Compound	Symmetry	System	Theory	Remark	Result	measured
cubic yttrium platinum antimonide	F-43m, no. 216	-	r²SCANh	-	computed VBM–CBM gap 0.92 eV	band gap 0.16 eV (high-temperature resistivity)
monoclinic BaSnO2	P21/c, no. 14	-	DFT-HSE06	-	atomic volume 19.8 Å3/atom	-
orthorhombic potassium aurate(III)	Pmmm, no. 47	element: O, hole: whole	r²SCAN, with a whole hole	-	energy of the first inflection in the oxygen K-edge XANES in the full core-hole (FCH) approximation 529.7 eV; full-core-hole first-peak position in O 1s XAS 530.2 eV; O K-edge XANES first-peak cross section (full core hole) 1.519 Mb; energy of the strongest O K-edge peak (full core hole) 530.2 eV	-
orthorhombic TaRuAs	Pnma, no. 62	-	Eliashberg theory (on r²SCAN's linear response, with PBEsol's spin-orbit correction)	-	Sommerfeld coefficient γ (r2SCAN, SOC-corrected where applicable) 2.02 mJ/(mol K²); r2SCAN superconducting critical temperature from the anisotropic Eliashberg equations with any spin–orbit coupling (SOC) correction applied 0.0 K; electron-phonon mass enhancement parameter λ at the r2SCAN level, after any spin-orbit coupling correction 0.28; isotropic Eliashberg T_c (r2SCAN, SOC-corrected where applicable) 0.0 K; twice the first moment of the Eliashberg function α²F(ω) 87.4 meV²; Allen-Dynes logarithmic average frequency ω_ln (r2SCAN, any SOC correction included) 14.0 meV	-
(11-1) monoclinic Rb2Sb3Te6 surface	C2/m, no. 12	-	r²SCAN+rVV10	-	surface energy 0.24 J/m2	-
RbPbI3	Pnma	-	HSE06, with r²SCAN's spin-orbit correction	-	computed photodiode E_g 2.42 eV	-
tetragonal Zr3InH2	P4/mmm, no. 123	-	G₀W₀@r²SCAN	-	G0W0 quasiparticle lifetime of electrons 2 eV above the Fermi level 6.9 fs; electron inelastic mean free path λ at 2 eV in the G0W0 approximation 2.93 nm; electron inelastic mean free path λ at 5 eV in the G0W0 approximation 0.5 nm; G0W0 hole lifetime at 2 eV 2.8 fs; G0W0 hole inelastic mean free path at 2 eV 1.1 nm	-
GdB2C2	P4/mbm	-	r²SCAN, Reuss's bound at 300 K	-	r2SCAN Reuss-averaged bulk modulus at 300 K 151.8 GPa	-
orthorhombic V4AlSn	Cmmm, no. 65	-	DFT-r2SCAN	-	charge-current spin polarization P_j (majority spin positive) 0.00 %; ω_p,min over all directions 0.69 eV; largest plasma energy ħω_p along any direction 2.60 eV; ρλ product 20.8 10⁻¹⁶ Ω m²; (ρλ)_min (best transport axis) 14.1 10⁻¹⁶ Ω m²; ρ × λ (worst-case axis) 142.7 10⁻¹⁶ Ω m²	-
trigonal barium tetragermanate	P321, no. 150	-	DFT-r2SCAN	-	atomic volume 13.3 Å3/atom	BaGe4O9 (P3): volume 13.17 Å³/atom (diffraction)
(101) triclinic CeHf7O16 surface	P1, no. 1	-	DFT-r2SCAN	may be polar	surface energy 1.40 J/m2	-
monoclinic K3Tb(PO4)2	P21/m, no. 11	-	DFT-HSE06	-	phonon thermal conductivity along a at 300 K from the BTE with HSE06 force constants 0.82 W/m-K; phononic thermal conductivity κ_ph parallel to the crystallographic b axis at 300 K from the BTE at the HSE06 level 1.31 W/m-K; phonon thermal conductivity along c at 300 K from Boltzmann transport calculations with the HSE06 hybrid functional 1.14 W/m-K; Λ_50 at 300 K (phonon BTE, HSE06) 8.8 nm; mean phonon thermal conductivity κ_ph at 300 K for isotopically pure material (Boltzmann transport, HSE06) 1.09 W/m-K; four-phonon scattering fraction for heat-carrying phonons at 300 K (BTE, HSE06) 16.6 %	-
hexagonal CsSrHg4	P6/mmm, no. 191	-	linear response in r²SCAN	-	λ_e-ph 0.61	-
orthorhombic CdSiN2	Pna21, no. 33	-	AMSET without the carriers' screening of phonons (r²SCAN's bands fitted to HSE06's, with spin-orbit coupling)	-	AMSET electron drift mobility at T = 900 K 22 cm2/V·s; n-type PF_max at 900 K calculated with AMSET 3.9 μW/(cm K²); AMSET-predicted Seebeck coefficient α at 900 K for 10¹⁹ cm⁻³ electron doping -285 μV K⁻¹; maximum n-type thermoelectric figure of merit at 900 K for an assumed κ_L 0.27; AMSET electron mobility along the second-best axis at 900 K 22 cm2/V·s; electron POP scattering rate at 900 K (undoped crystal) 205.4 per ps	-
trigonal CaZn2As2	P-3m1, no. 164	temperature: 600, carriers: electrons, doping: 19	DFT-r2SCAN	-	input longitudinal modulus for the AMSET calculation 120 GPa	-
L12 Ni3Pt	Pm-3m	-	DFT-r2SCAN	-	hyperbolic bandwidth 0.00 eV; CIELAB chroma C*_ab 1; CIELAB L* 86.7; redness (a*) -1; b* 1; lowest plasma energy ħω_p over all polarisations 7.00 eV	-
orthorhombic Mg4HgS5	Cmc21, no. 36	-	r²SCANh, of the electrons alone, at long wavelengths	-	optical birefringence 0.027; refraction index 2.059	-
Zr4Os	I4/m	-	the Boltzmann equation for a metal (r²SCAN, scaled by Ziman's formula, with PBEsol's spin-orbit correction)	-	ρ_ph(77 K) from Ziman's formula (r2SCAN, with any SOC correction) 9.80 μΩ·cm	-
orthorhombic Ti3Pt2Zn	Pmma, no. 51	-	DFT-r2SCAN	-	B_0 171 GPa	-
trigonal molybdenum sulfoselenide	P-3m1, no. 164	-	r²SCAN+rVV10	-	κ_L along the highest-κ direction at 300 K (r2SCAN, BTE) 65.37 W/m-K	-
wurtzite-stannite copper cadmium germanium sulfide	Pmn21, no. 31	-	r²SCAN+rVV10	-	ρ 4.68 g/cc; E_hull (compound itself excluded from the hull) -4 meV/atom; cohesive energy per atom 3.76 eV atom⁻¹	density 4.595 g/cm³ (wurtz-stannite, 300 K, X-ray)
tetragonal Cd2SiS4	I-4, no. 82	-	r²SCAN+rVV10	-	B_0 42 GPa	-
hexagonal niobium(II) sulfide	P-6m2, no. 187	-	DFT-r2SCAN	-	r2SCAN resistivity of a square wire of width 8 nm at 300 K, including any spin-orbit correction 18.7 μΩ·cm; Drude relaxation time at 300 K (r2SCAN, with any spin-orbit correction) 7.1 fs; electron-phonon resistivity at 77 K in the Ziman approximation 2.09 μΩ·cm; bare plasma frequency from the r2SCAN functional, after any correction for spin-orbit effects 6.09 eV; (1/ρ)(dρ/dT) of the phonon-limited resistivity at 300 K in r2SCAN with any SOC correction 0.390 % per K; ratio of worst-direction to best-direction resistivity in r2SCAN, after any SOC correction 1.81	-
Ag2CdSiTe4	I-42m	temperature: 300, bands: hse06, carriers: holes, doping: 19	phonons at Γ and the response to a field (r²SCAN+rVV10)	-	ε_static as supplied to AMSET 11.7; ħω_po 18 meV	-